First-principles data

Task: estimate the SG4 result for the (010) surface plane of monoclinic Mg2La3In4 [C2/m] (film 5.0 angstroms in thickness) (remark: doubtful: it includes the strain energy of another functional's geometry).
Answer: surface formation energy 1.0 J/m²

Task: estimate the SevenNet-0 (machine-learned potential) result for a neutral Cu interstitial in Y3Sc5N8 [C2/m] (32-atom cell, from the pure elements).
Answer: E_f 4.0 eV

Task: estimate the SevenNet-l3i5 (machine-learned potential) result for the (001) surface plane of monoclinic SrRuPb2O6 [P2_1/c] (film 8.3 angstroms in thickness).
Answer: surface formation energy 0.4 J/m²

Task: estimate the DFT (r2SCAN) result for a neutral Cu-on-Au antisite (site 1 of 5) in MnAu12Cu3 [P4/mmm] (32-atom cell, from the pure elements).
Answer: E_f 0.2 eV

Q: What does rVV10 give for Cl substituting for Te (site 4 of 4) in Ge4Sb2Te7 [R-3m] (1 in 28)?
A: The theoretical largest spacing between adjacent energy levels near the Fermi level is 0.366 eV and the theoretical E_LUMO − E_HOMO is 0.000 eV.

Task: estimate the HISS result for monoclinic Ca2Ge3O8 [C2/m].
Answer: theoretical E_g (direct) 6.451 eV

Task: estimate the hybrid DFT (HSE06) result for tellurium-site antimony (next to 2 Cd and 2 Mg) in tetragonal Mg3CdTe4 [P-4m2] (on 1 of 16 sublattice sites).
Answer: theoretical E_LUMO − E_HOMO 0.000 eV

Task: estimate the r2SCAN+SOC result for the (110) surface of MoRu2Si [P4/mmm] (8.1 Å film).
Answer: D(E) averaged from about 0.2 eV below to about 0.2 eV above E_F 0.701 states/eV per atom

Task: estimate the DFT (r2SCAN) result for the (110) surface plane of cubic MgLaCuZn [F-43m] (film 4.9 angstroms in thickness).
Answer: workfunction 2.8 eV

Q: What does vdW-DF2 give for Ru5Ni3Ir3Co [Imm2] (remark: doubtful: it includes the strain energy of another functional's geometry)?
A: The formation energy per atom is 0.2 eV/atom.

Task: estimate the DFT (r2SCAN) result for boron-site carbon in orthorhombic TiCuB [Cmcm] (on 1 of 10 sublattice sites).
Answer: D(E) averaged from about 0.4 eV below to about 0.4 eV above E_F 0.275 states/eV per atom

Q: What does r2SCAN+D3(BJ) give for a neutral aluminum monovacancy in orthorhombic In3AlN4 [Pmm2] (32 atoms/cell)?
A: The net spin magnetisation per cell is 3 μ_B and the largest atomic spin magnetic moment is 0.571 μ_B.

Q: What does PET-MAD-S 1.6 (machine-learned potential) give for CaAuAlGe [R3m]?
A: The average volume per atom is 22 Å³/atom.

Q: What does hybrid DFT (HSE06) give for the (101) surface plane of tetragonal FeZn [P4/mmm] (film 10.5 angstroms in thickness) (remark: doubtful: it includes the strain energy of another functional's geometry)?
A: The surface formation energy is 1.5 J/m².

Task: estimate the DFT-PBEsol result for the (100) surface plane of orthorhombic TaWMo [Fmm2] (film 6.4 angstroms in thickness).
Answer: workfunction 4.1 eV

Task: estimate the DFT (r2SCAN) result for the (110) surface plane of tetragonal WCo5Al4 [P4/mmm] (film 3.9 angstroms in thickness).
Answer: workfunction 4.5 eV

Q: What does GAM give for the (110) surface plane of orthorhombic MgCd2Te3 [Cmc2_1] (film 9.0 angstroms in thickness)?
A: The ionization potential is 5.5 eV.

Task: estimate the DFT (r2SCAN) result for the (010) surface plane of monoclinic InAlPAs [Cm] (film 10.2 angstroms in thickness).
Answer: electron affinity χ 4.2 eV

Task: estimate the r2SCAN+SOC result for the (100) surface of NbCu2 [I4/mmm] (4.1 Å film).
Answer: D(E) averaged from about 0.2 eV below to about 0.2 eV above E_F 0.870 states/eV per atom

Q: What does hybrid DFT (HSE06) give for neutral tin on the germanium site in hexagonal GeSi2C2Sn [P6_3mc] (36-atom cell, μ_i = μ_i(pure element)) (remark: doubtful: it includes the strain energy of another functional's geometry)?
A: The E_f is 1.6 eV.

Q: What does HSE12 give for the (100) surface plane of tetragonal Ag2CdSiS4 [I-42m] (film 8.3 angstroms in thickness)?
A: The ionization potential is 6.6 eV.

Q: What does DFT (r2SCAN) give for a (010) film of Ru2CuAl3 (about 12 Å thick ({110} on the underlying cubic axes))?
A: The workfunction is 4.8 eV.

Measurements on Y4Al2O9 (P21/c) find a = 7.386, b = 10.469, c = 11.103 Å (powder X-ray diffraction, on the paper's own axes).
Task: estimate the hybrid DFT (HSE06) result for monoclinic Y4Al2O9 [P2_1/c].
Answer: unit-cell edge length a 7.361 Å, cell parameter along the b axis 10.45 Å and c 11.13 Å

Task: estimate the vdW-DF2 result for tetragonal CrWMn2Rh12 [I4/mmm].
Answer: magnetic moment per atom 0.4 μB per atom

Q: What does DFT (r2SCAN) give for cobalt-site nickel (site 1 of 4) in rhombohedral CoCu [R3m] (dopant: Ni, 25%)?
A: The unit-cell edge length a is 2.480 Å, the c is 50.20 Å, the average distance from the dopant site to its 12 nearest neighbors is 2.485 Å and the change in cell volume per atom is -0.128 %.

Task: estimate the hybrid DFT (HSE06) result for a (100)-oriented film of Sc2Al3Ge2 (thickness: approx. 10 Å, indexing: ordered cell, substitution: In for outermost Al).
Answer: D(E) averaged from about 0.2 eV below to about 0.2 eV above E_F 0.354 states/eV per atom

Task: estimate the PET-MAD-S 1.6 (machine-learned potential) result for the (100) surface of In3Se2 [Fdd2] (6.1 Å film).
Answer: surface formation energy 0.2 J/m²

Task: estimate the EAM (force field) result for the (010) surface of TaWMo2 [Imm2] (4.5 Å film).
Answer: surface formation energy 2.3 J/m²

Q: What does DFT-PBEsol give for the (100) surface plane of orthorhombic W3MoC4 [Imm2] (film 7.2 angstroms in thickness)?
A: The theoretical E_gap is 0.0 eV.

Task: estimate the hybrid DFT (HSE06) result for Hf2Ta3Nb3C8 [C2/m].
Answer: formation energy per atom -0.8 eV/atom

Task: estimate the DFT (r2SCAN) result for a neutral titanium monovacancy (next to 4 Au and 8 Ti) in tetragonal Ti4AuAg [P4/mmm] (24 atoms/cell).
Answer: D(E) averaged from about 0.4 eV below to about 0.4 eV above E_F 0.796 states/eV per atom

Q: What does rVV10 give for an atomically thin sheet of monoclinic MnPSe4 [C2/m] (1L nanosheet)?
A: The workfunction is 5.3 eV.